formula	symmetry	measured	theory	remark	theoretical band gap Eg [eV]
DyVO4	I41/a	DyVO4 (I41/amd): band gap 3.65 eV (powder, diffuse reflectance)	HSE	4f levels left out	4.4